In the lab, Mg (P63/mmc) shows a volume of 23.24 Å³/atom (diffraction). alpha-Mg was studied in r²SCAN0, where its cell volume per atom equals 23 Å³/atom.
In the lab, Ru2Si3 (Pbcn) shows a volume of 13.45 Å³/atom (diffraction). orthorhombic Ru₂Si₃ (space group Pbcn) was studied in revTPSS, where its cell volume per atom equals 14 Å³/atom.
Experiment gives Ba3Bi2TeO9 (P-3c1) a volume of 16.41 Å³/atom (diffraction). Within HSEsol, trigonal Ba₃Bi₂TeO₉ (space group P-3c1) is found to have a cell volume per atom of 16 Å³/atom.
Within DFT (r2SCAN), orthorhombic LiBH₄ is found to have a cell volume per atom of 9 Å³/atom.
As measured, KAsSe2 (P1) has a volume of 30.79 Å³/atom (diffraction). KAsSe2 (space group Cc) was studied in r²SCAN+rVV10, where its cell volume per atom equals 30 Å³/atom.
In experiments on LiGaO2 (Pna21), the volume is 10.75 Å³/atom (diffraction). LiGaO2 (space group Pna21) was studied in r²SCAN+rVV10, where its cell volume per atom equals 11 Å³/atom.
As measured, TaRh3 (Pm-3m) has a volume of 14.38 Å³/atom (diffraction). L12 TaRh₃ (space group Pm-3m) was studied in HSEsol, where its cell volume per atom equals 14 Å³/atom.
In experiments on Ba4Ga4SnSe12 (P-421c), the volume is 28.69 Å³/atom (153 K, diffraction). tetragonal Ba₄Ga₄SnSe₁₂ (space group P-42₁c) was studied in r²SCAN+D3, where its cell volume per atom equals 29 Å³/atom.
As measured, MnPt (P4/mmm) has a volume of 14.66 Å³/atom (diffraction). L10 MnPt was studied in PBE+D3, where its cell volume per atom equals 14 Å³/atom.
Experiment gives Li2MoO3(TeO3) (P21/c) a volume of 12.17 Å³/atom (293 K, diffraction). Within DFT-LDA, monoclinic Li₂MoO₃(TeO₃) (space group P2₁/c) is found to have a cell volume per atom of 11 Å³/atom.
Experimentally, CaSi2B2O8 (Pnma) has a volume of 10.46 Å³/atom (diffraction). Within r²SCANh, danburite (CaSi₂B₂O₈) is found to have a cell volume per atom of 10 Å³/atom.
In the lab, Zn3P2 (P42/nmc) shows a volume of 18.59 Å³/atom (diffraction). Within rev-vdW-DF2, alpha-Zn₃P₂ (space group P4₂/nmc) is found to have a cell volume per atom of 19 Å³/atom.
As measured, NdPt2 (Fd-3m) has a volume of 18.98 Å³/atom (diffraction). C15 NdPt₂ was studied in PBE0, where its cell volume per atom equals 19 Å³/atom.
NaBH4 (space group P42/nmc) was studied in PBE+D3, where its cell volume per atom equals 9 Å³/atom.
As measured, Mg2Sn (Fm-3m) has a volume of 25.73 Å³/atom (diffraction). Within vdW-DF-cx, cubic Mg₂Sn is found to have a cell volume per atom of 26 Å³/atom.
monoclinic Re₄Si₇ (space group Cm) was studied in DFT (r2SCAN), where its cell volume per atom equals 14 Å³/atom.